Sr<sub>2</sub>RuNbO<sub>6</sub> [#123] by DFT (PBE) (remark: doubtful) → spin polarisation near the Fermi level -44.54 %
CaSO<sub>4</sub> [#216], uniaxial strain ε = +1% along [001] by HSE06@PBE → calculated smallest direct gap 6.681 eV
Sn3S5Se [P3m1], at 1 GPa by PET-MAD-S 1.6+D3(BJ) (machine-learned potential) → volume 22.7 Å³/atom
NbO<sub>2</sub>, nanosheet by PW91 → density of states within about 0.2 eV of the Fermi level 0.755 states/eV per atom
MoCoB [#62], (010)-plane biaxial strain: -1% by DFT (PBE) → longest distance from B to its first shell of neighbours 2.400 Å, strain normal to the (010) plane 0.954 %
Na2ZnVO4 [P-6m2] by r2SCAN meta-GGA → volume 12.6 Å³/atom
Cd2SSe [P3m1], -1.5% biaxial strain in the (11-20) plane by DFT (PBEsol) → lattice constant a 4.187 Å, lattice constant c 6.780 Å, density 5.332 g/cm³, mean distance to the nearest neighbour 2.542 Å, shortest distance from S to its first shell of neighbours 2.515 Å, longest distance from S to its first shell of neighbours 2.546 Å
GaAlN2 [P3m1] by r2SCAN meta-GGA → energy relative to the C2/m structure -194.8 meV/atom
Cu3TeS3Cl [R3m], +1.5% shear strain between [1-100] and [11-20] by WC → calculated band gap 0.59 eV
ordered Mg<sub>0.5</sub>Cd<sub>0.5</sub>Te [#156], pressure: 2 GPa by DFT (PBEsol) (remark: without LO-TO splitting) → top optical phonon 262 cm-1
Pt<sub>4</sub>Pb<sub>3</sub>Si<sub>3</sub> [#187] by vdW-DF-C09 (remark: doubtful: it includes the strain energy of another functional's geometry) → energy of formation -0.11 eV/atom
PbAl<sub>2</sub>HfO<sub>6</sub> [#44] by RPBE → mean electron mass 1.16 m_e
ordered GaSe<sub>0.5</sub>S<sub>0.5</sub> [#186], (0001)-plane biaxial strain: +1.5% by revPBE+D3 → calculated smallest direct gap 0.724 eV
Cs<sub>2</sub>KNi<sub>2</sub>F<sub>9</sub> [#194] by PBE+U → energy of formation -2.48 eV/atom
β′-AgCd by r2SCAN meta-GGA → volume 18.8 Å³/atom; vs measured: volume 18.46 Å³/atom (diffraction)
LiF [#139] by rev-vdW-DF2 (remark: without LO-TO splitting) → top optical phonon 457 cm-1; vs measured: LiF (Fm-3m): highest zone-centre phonon 305.2 cm⁻¹